First-principles data

ordered In0.75Al0.25P (R3m), +1.5% shear deformation between [11-20] and [0001]
functional: DFT (r2SCAN)
energy relative to the unstrained cell: 0.561 meV/atom
shear stress: 0.491 GPa

Hf2NbBi (P4/mmm)
functional: PET-OMat-S (machine-learned potential)
elastic constant C44: 51.38 GPa
Poisson's ratio (Hill average): 0.309
longitudinal speed of sound in a polycrystal: 3.782 km/s
transverse speed of sound in a polycrystal: 1.987 km/s
elastic Debye temperature: 236.9 K

BiIn2SbTe6 (Pm), under biaxial strain of +3% in the (001) plane
functional: rVV10
volume: 34.7 Å³/atom

scandium disilicide (ScSi2) (P2_1/m)
functional: DFT-LDA
volume: 15.9 Å³/atom
experiment: ScSi2 (P6/mmm): volume 14.97 Å³/atom (diffraction)

LuScV2O8 (I-4)
functional: WC
energy of mixing from LuVO4 and ScVO4 in the I41/a structure: 5.486 meV/atom

FeAsSe (P21/c)
functional: optB88-vdW
calculated band gap: 0.45 eV
experiment: band gap 0.6 eV (Arrhenius slope of resistivity)

SrSbAs (P3m1), at the lattice parameters of BaSbAs
functional: WC
density of states within about 0.2 eV of the Fermi level: 0.269 states/eV per atom

KTe (Pbam)
functional: hybrid DFT (HSE06)
calculated band gap: 1.47 eV

MoCuZn (P4mm)
functional: DFT (PBEsol)
elastic constant C33: 208.1 GPa
elastic constant C44: 100.8 GPa
Drude plasma energy (mean over directions): 6.098 eV
Drude plasma energy (in the basal plane): 6.809 eV
Drude plasma energy (along c): 4.336 eV
resistivity times mean free path, ρλ (mean over directions): 9.092 10⁻¹⁶ Ω m²

KLi2Cu3P2 (R-3m)
functional: hybrid DFT (HSE06)
remark: doubtful
mean electron mass: 0.34 m_e

Mg4Zn2S4TeSe (Cm)
functional: optB86b-vdW
hole mass (harmonic mean over directions): 0.626 m_e

Rh2CuAl (Fm-3m)
functional: PBEsol+DMFT
calculated band gap: 0.00 eV

InSnI3 (C2/m)
functional: DFT (r2SCAN)
volume: 41.9 Å³/atom

ScIrFeGa (F-43m)
functional: r2SCAN+SOC
density of states within about 0.2 eV of the Fermi level: 1.494 states/eV per atom
largest spin moment on one atom: 2.594 μB
largest orbital moment on one atom, in size: 0.201 μB

Mg6Ga2N (Fm-3m)
functional: rev-vdW-DF2
energy of formation: -0.31 eV/atom

ordered CdS0.75Se0.25 (Pmm2)
functional: DFT (r2SCAN)
density: 4.948 g/cm³
mean distance to the nearest neighbour: 2.558 Å
lattice constant a: 4.202 Å
lattice constant b: 8.409 Å
lattice constant c: 5.934 Å
mean distance from the Cd site to its 4 nearest neighbours: 2.573 Å

NaZrAsO5 (C2/c)
functional: DFT (r2SCAN)
volume: 13.6 Å³/atom

ordered ZnBr0.5Cl1.5 (Fmm2)
functional: r2SCAN+D3(BJ)
highest zone-centre vibration of the computed cell: 304.6 cm⁻¹
energy of mixing from ZnCl2 and ZnBr2 in the P42/nmc structure: 2.975 meV/atom

TaNi6Ga (P-6m2)
functional: PET-OMat-S (machine-learned potential)
volume: 11.9 Å³/atom

Mn2CoSn (F-43m), under biaxial strain of +1% in the (111) plane
functional: SCAN
density of states within about 0.2 eV of the Fermi level: 0.235 states/eV per atom
mean Fermi velocity: 7.374 10⁵ m/s

BaMg2Bi2O8 (R-3)
functional: DFT (r2SCAN)
energy of formation: -1.79 eV/atom

ScPt2In (P4/mmm)
functional: PET-OMAD-S (machine-learned potential)
energy of formation: -0.88 eV/atom

B5P4Sb (Imm2)
functional: DFT (r2SCAN)
energy of formation: -0.25 eV/atom

TiSnS4 (P3m1)
functional: HISS
calculated smallest direct gap: 1.849 eV

ordered GaP0.75As0.25 (P3m1), under biaxial strain of -0.5% in the (11-20) plane
functional: GFN1-xTB (tight binding)
volume: 22.7 Å³/atom

Cu2AlSi2 (P-3m1)
functional: MACE-MPA-0 (machine-learned potential)
energy of formation: 0.09 eV/atom

Li2PbGeS4 (I-42m)
functional: DFT (r2SCAN)
remark: without LO-TO splitting
top optical phonon: 391 cm-1

Pb3Hg2Se3Te2 (Cm)
functional: WC
remark: doubtful: it includes the strain energy of another functional's geometry
energy of formation: -0.29 eV/atom

Ca2SbI (R-3m)
functional: PET-OMAD-S (machine-learned potential)
elastic constant C44: 14.24 GPa
Poisson's ratio (Hill average): 0.255
longitudinal speed of sound in a polycrystal: 3.406 km/s
transverse speed of sound in a polycrystal: 1.954 km/s
elastic Debye temperature: 200.8 K

MnPd5 (P-62m), +2.25% shear strain between [1-100] and [11-20]
functional: DFT (r2SCAN)
remark: not the ground state
calculated band gap: 0.00 eV

Rb2NaBaF6 (Fm-3m)
functional: hybrid DFT (HSE06)
calculated band gap: 0.00 eV

Fr2PI4Br (I4mm)
functional: hybrid DFT (HSE06)
density: 4.398 g/cm³
mean distance to the nearest neighbour: 2.982 Å
lattice constant a: 8.693 Å
lattice constant c: 10.64 Å
mean distance from Br to its nearest neighbour: 2.251 Å
mean distance from I to its nearest neighbour: 2.803 Å